At the revPBE+D3(BJ) level, natrite (soda ash) ((100) plane strained biaxially by +3.6%, remaining dimensions unchanged) shows a me* of 0.63 m_0.

At the r2SCAN level, MgZnO2 in Cm ([001] axis strained uniaxially by +3%) shows a me* of 0.29 m_0.

According to PBEsol, VPb2 in P6222 has a theoretical density of 11.68 g/cm3, a ⟨dNN⟩ of 2.960 Å, a unit cell dimension a of 5.509 Å, a c lattice constant of 7.550 Å and a Pb-site bond length averaged over the 10 nearest neighbours of 3.103 Å.

According to WC, bismuth scandium oxide in P3m1 has a computed direct gap Eg,dir of 1.355 eV.

According to LDA, Fe6PdNi in P4/mmm (remark: doubtful: it includes the strain energy of another functional's geometry) has an E_form of 0.12 eV/atom.

According to RPBE, Ti2Zr2MoC5 in R3m has a density of states N(E) averaged over approximately EF ± 0.2 eV of 0.253 states/eV per atom.

At the r2SCAN level, WNb3S8 in P-6m2 (+2% biaxial strain in the (0001) plane, other dimensions held) (remark: doubtful) shows a density of states N(E) averaged over approximately EF ± 0.4 eV of 0.510 states/eV per atom.

At the PBEsol level, Mg3ZnO4 in Cmmm (biaxially strained by -1% in the (001) plane) shows a unit cell dimension a of 5.911 Å, a unit-cell parameter b of 8.366 Å, a c lattice constant of 3.009 Å, a theoretical density of 4.515 g/cm3, a ⟨dNN⟩ of 2.085 Å and a shortest Mg–X distance (X in the first shell) of 2.069 Å.

According to PBE, RuFe6 in C2/m ([010] axis strained uniaxially by +3%) has a density of states N(E) averaged over approximately EF ± 0.2 eV of 0.919 states/eV per atom, a spin polarization near the Fermi level of 30.94 % and a maximum spin magnetic moment on a single atom of 2.438 Bohr magnetons.

According to MACE-MPA-0 (machine-learned potential), InGaAlSb3 in P3m1 ([11-20] axis strained uniaxially by +2.4%) has a lowest zone-centre optic mode frequency (negative when imaginary) of 38.13 1/cm.

According to r2SCAN, rock-salt RbI in Fm-3m (remark: without LO-TO splitting) has a maximum zone-center phonon frequency (no LO-TO splitting) of 75 1/cm. Measurements on RbI (Fm-3m) find a highest zone-centre phonon of 76 cm⁻¹ (film, far-infrared transmission).

At the PET-MAD-S 1.6 (machine-learned potential) level, cubic vacancy-ordered double perovskite rubidium hexaiodostannate(IV) (biaxially strained by -1.2% in the (001) plane) shows a cell volume per atom of 43.0 Å³ per atom. In the lab, unstrained Rb2SnI6 (Fm-3m) shows a volume of 43.36 Å³/atom (diffraction).

According to HSE06@PBE, SiGe in I-4m2 has a computed band gap Eg of 1.01 eV. Measurements on Si0.5Ge0.5 (alloy, amorphous) find an optical gap of 1.43 eV (film, hydrogenated a-Si,Ge:H, about 50 at.% Ge, magnetron sputtered, Tauc plot).

At the PBEsol level, VMoN2 in P4/mmm (under an applied pressure of 3 GPa) (remark: doubtful) shows a total magnetic moment per atom of 0.08 μB/atom.

According to PET-OMat-S (machine-learned potential), Na3Hg in I4/mmm has an E_form of -0.16 eV/atom. Experiment gives Na3Hg (phase not stated) a formation enthalpy of -11 kcal/mol, or -0.119 eV/atom (298 K).

According to PET-OMat-S (machine-learned potential), In3Cu3Sb2 in Pmm2 has an E_form of 0.10 eV/atom.